| Compound | Space group | System | Functional | Remark | Result | experimental value |
|---|---|---|---|---|---|---|
| zircon-type BTaO4 | - | - | SevenNet-l3i5 (machine-learned potential) | - | V/N 9.1 Å^3/atom | volume = 8.82 Å³/atom (diffraction) |
| trigonal GeBi4Te7 | P-3m1 | - | rVV10 | - | formation enthalpy -0.21 eV/atom | formation enthalpy = -231.7 kJ/mol (298 K, EMF) |
| BiSbTe3 | - | nanosheet | HSE03 | doubtful | VBM depth below vacuum 5.48 eV | - |
| PtIrSi | F-43m | - | PET-OMat-S (machine-learned potential) | - | V/N 15.3 Å^3/atom | - |
| Ta3NbO10 | Pm | -1.6% biaxial strain in the (001) plane | LDA | - | V/N 13.2 Å^3/atom | - |
| full-Heusler Ni2MnSn | - | -2.25% (111) biaxial strain, out-of-plane dimension fixed | PBE | - | density of states N(E) averaged over approximately EF ± 0.2 eV 0.622 states/eV per atom; Fermi-surface average of vF 4.575 10⁵ m/s; spin polarisation in the vicinity of the Fermi level -29.84 %; largest on-site spin moment 3.747 μB | - |
| orthorhombic ordered Sr0.5Ca0.5TiO3 | Cmmm | under biaxial strain of -2% in the (001) plane | PBE | - | calculated bandgap 1.90 eV | - |
| tetragonal Ba3HfSn2O9 | P4/mmm | uniaxially strained by -1% along [110] | HSE06@PBE | - | calculated bandgap 3.30 eV | - |